Calculated properties

| formula | symmetry | measured | functional | volume [Å3/atom] |
|---|---|---|---|---|
| CaAgP | P63/mmc | CaAgP (P-62m): volume 19.93 Å³/atom (diffraction) | r²SCAN | 20.8 |
| MnFePt2 | I-4m2, tetragonal | - | TM | 13.8 |